Simulation summary

## HfNbSiGe [P21/m]
PBEsol results
N(E) within ~0.2 eV of EF: 0.425 states/eV per atom

## Sn5SiC4 [R3m], at 2 GPa
rev-vdW-DF2 results
remark: doubtful: the k-mesh, or the interpolation on it, may be too coarse
N(E) within ~0.2 eV of EF: 0.384 states/eV per atom

## SrCd5Bi4 [P-3m1]
vdW-DF results
N(E) within ~0.2 eV of EF: 0.269 states/eV per atom

## YPdAu4 [R3m]
PBEsol results
N(E) within ~0.2 eV of EF: 0.476 states/eV per atom

## Ba2TaTiO6 [P4/mmm]
LAK results
N(E) within ~0.2 eV of EF: 0.243 states/eV per atom

## MgCu2-type ZrFe2, on the lattice of NpFe2
r²SCAN+SOC results
N(E) within ~0.2 eV of EF: 0.510 states/eV per atom
maximum local spin moment: 2.110 μB
magnitude of the largest atomic orbital magnetic moment: 0.036 μB
measured: unstrained ZrFe2 (Fd-3m): ordered moment = 2.11 μB (single crystal, for Fe, 4.2 K, polarized and unpolarized neutron diffraction)

## Nb8Fe [Fmmm], at 2 GPa
vdW-DF2 results
N(E) within ~0.2 eV of EF: 0.981 states/eV per atom

## titanium monoantimonide [P213]
r2SCAN results
N(E) within ~0.2 eV of EF: 0.509 states/eV per atom
arithmetic mean of the Voigt and Reuss shear moduli: 58.88 GPa
Young's modulus (Voigt–Reuss–Hill average): 150.1 GPa
single-crystal elastic constant C11: 213.0 GPa
single-crystal elastic constant C12: 59.98 GPa
single-crystal elastic constant C44: 49.37 GPa